Calculated properties

When Ba2ZrTiO6 (alloy, Pm-3m) at ambient pressure is measured, the band gap is 3.3 eV (diffuse reflectance). According to HSE06, Ba2ZrTiO6 in Fm-3m (P = 20 GPa) has a calculated bandgap energy of 4.0 eV.
At the GLLB-SC level, KInTe2 in I4/mcm (+4.5% biaxial strain in the (110) plane) shows a hole effective mass mh* harmonically averaged over directions of 0.782 m₀.
At the GFN1-xTB (tight binding) level, PbGeSi4N8 in Pm shows a volume per atom of 13 Å^3/atom.
At the PET-OMAD-S (machine-learned potential) level, In2Ca2AsSb in P4mm (remark: without LO-TO splitting) shows a highest phonon wavenumber at q = 0 (without LO–TO splitting) of 217 cm^-1.
At the PBEsol level, Pb3Sn2TiO9 in Pm (ε_biax = -0.8% in the (001) plane) shows a volume per atom of 13 Å^3/atom.
At the HSE06+D3(BJ)-ATM level, SnSi2O6 in C2 shows a calculated minimum direct band gap of 5.455 eV.
As measured, unstrained SnSe2 (P-3m1) has a volume of 25.73 Å³/atom (diffraction). At the rev-vdW-DF2 level, 1T-SnSe2 in P-3m1 (+1% uniaxial strain along [1-100]) shows a volume per atom of 27 Å^3/atom.
According to Stillinger-Weber (force field), Hg5SSe4 in I-4m2 (remark: without LO-TO splitting) has a highest phonon wavenumber at q = 0 (without LO–TO splitting) of 336 cm^-1.
At the PBE level, MoWO6 in Amm2 (+0.8% biaxial strain in the (001) plane) (remark: doubtful) shows a hole effective mass mh* harmonically averaged over directions of 1.664 m₀.
At the PBE level, ordered Cs0.2K0.8 in C2/m shows a formation energy from the elements of 0.0 eV/atom.
At the PBEsol level, Sr2HfTiO6 in Pmm2 shows a lowest zone-centre optic mode frequency (negative when imaginary) of -143.6 cm^-1, an average ε∞ of 5.024 and a zero-frequency electronic refractive index (directional average) of 2.241.
According to PET-OMAD-S (machine-learned potential), BaSrHf2O6 in Fm-3m (ε_biax = -1.5% in the (001) plane) has a volume per atom of 14 Å^3/atom.
According to PBEsol, CsLiNiF6 in F-43m has a lowest zone-centre optic mode frequency (negative when imaginary) of -197.5 cm^-1.
At the GFN1-xTB (tight binding) level, ordered Sn0.875Si0.125 in P3m1 shows a shear modulus (VRH average) of 17.73 GPa, a Hill-averaged Young's modulus of 48.23 GPa, an elastic stiffness constant C11 of 83.87 GPa, an elastic stiffness constant C12 of 49.74 GPa, an elastic stiffness constant C13 of 37.72 GPa and an elastic stiffness constant C33 of 99.80 GPa.
At the PBEsol level, a 2D sheet of YCI (uniaxial strain εxx = +1.5%, x ∥ shortest lattice vector) shows an electronic density of states near the Fermi level (within about 0.2 eV) of 0.271 states/eV per atom, a total energy per atom referenced to zero strain of 1.249 meV per atom and a uniaxial stress (tension positive) of 1.504 N/m.
At the PET-MAD-S 1.6 (machine-learned potential) level, HgSe2 in Pa-3 shows a bulk modulus K of 47 GPa.
According to MACE-MPA-0 (machine-learned potential), TiNbCo6 in P-6m2 has an elastic stiffness constant C44 of 58.80 GPa, a νH of 0.330, a speed of sound (longitudinal, polycrystalline) of 6.032 km/s, a S-wave velocity of the polycrystalline material of 3.035 km/s and a θD from elastic constants of 441.8 K.
At the LDA level, lutetium oxychloride in P4/nmm shows a volume per atom of 15 Å^3/atom.
According to Tersoff (force field), ordered Si0.5Ge0.5 in P3m1 (-2% strain applied along the [0001] axis) has a lowest zone-centre optic mode frequency (negative when imaginary) of 100.9 cm^-1.
At the rSCAN level, Zn2GaIn3O8 in R-3m shows a calculated minimum direct band gap of 2.048 eV.
According to GFN1-xTB (tight binding), SiSn in F-43m has a shear modulus (VRH average) of 24.30 GPa, a Hill-averaged Young's modulus of 64.69 GPa, a total energy with respect to the R-3m structure of 130.9 meV per atom, a νH of 0.331, a Vickers hardness (empirical model) of 3.670 GPa and a speed of sound (longitudinal, polycrystalline) of 4.654 km/s.
According to PBE, TiCrC2 in R-3m (ε_biax = +1.6% in the (0001) plane) has an electronic density of states near the Fermi level (within about 0.2 eV) of 0.552 states/eV per atom and an average Fermi velocity of 2.673 10⁵ m/s.
At the rev-vdW-DF2 level, MnNbS4 in Amm2 (ε_biax = +0.8% in the (100) plane) shows a calculated bandgap energy of 0.0 eV.
As measured, FeTe2 (ε, oP6, Pnnm) has a = 5.26 Å (on the paper's own axes). As measured, unstrained FeTe2 (frohbergite, Pnnm) has a density of 8.092 g/cm³ (298 K, X-ray cell volume). According to PBE, marcasite iron ditelluride (-1% strain applied along the [010] axis) has a unit cell dimension a of 5.270 Å, a lattice parameter b of 6.195 Å, a unit-cell edge length c of 3.898 Å, a volumetric mass density of 8.117 g/cm³, a mean nearest-neighbour distance of 2.542 Å and a minimum distance from Te to its nearest neighbors of 2.542 Å.
At the RPBE level, Y2Ru3Ni in R-3m (ε_biax = +2% in the (11-20) plane) shows an electronic density of states near the Fermi level (within about 0.2 eV) of 0.766 states/eV per atom.
According to rev-vdW-DF2, Sr2Sn2As3Cl3 in Cm (ε_biax = -2.25% in the (100) plane) (remark: doubtful) has a relative change in the (100) interplanar spacing of 2.122 %.
At the r2SCAN+rVV10 level, a 2D sheet of Bi2Sb2SeTe2S3 (remark: doubtful) shows an ionization energy of 5.5 eV.
According to rev-vdW-DF2, MnNi2 in I4/mmm (remark: not the ground state) has a formation energy from the elements of 0.0 eV/atom.
At the PBE+rVV10L level, CdZnPt2F12 in P-1 (-4.5% biaxial strain in the (001) plane) shows a hole effective mass mh* harmonically averaged over directions of 3.219 m₀.
At the PBE level, Cu2Mn2AsSb in P21/m shows a unit cell dimension a of 6.404 Å, a lattice parameter b of 3.885 Å, a unit-cell edge length c of 7.728 Å, a volumetric mass density of 7.491 g/cm³, a mean nearest-neighbour distance of 2.556 Å and a conventional unit-cell parameter β of 90.90 °.
At the PBE level, Zn5Sb in R32 shows a volume per atom of 20 Å^3/atom.
According to rev-vdW-DF2, Sn2Ge2Se3Te in Pm (ε_biax = +1.5% in the (001) plane) has a total energy per atom referenced to zero strain of 2.401 meV per atom and an average in-plane normal stress (+ tensile, − compressive) of 1.026 GPa.